Computed values

crystal & space group & system & observed & theory & V/N [Å3/atom] \\
\hline
tetragonal ordered Si0.5Ge0.5 & I-4m2, #119 & +3% uniaxial strain parallel to [110] & - & r2SCAN meta-GGA & 21.8 \\
rhombohedral Ag-In compound AgIn2 & R3m, #160 & under 1 GPa & AgIn2 (I4/mcm) at ambient pressure: volume 22.17 Å³/atom (diffraction) & DFT (PBE) & 23.3 \\
tetragonal ordered Ge0.25Si0.75O2 & P-4m2, #115 & - & - & r2SCAN meta-GGA & 17.8 \\
orthorhombic WTiO4 (tungsten titanium oxide) & Cmmm, #65 & - & - & PET-OMAD-S (machine-learned potential) & 10.7 \\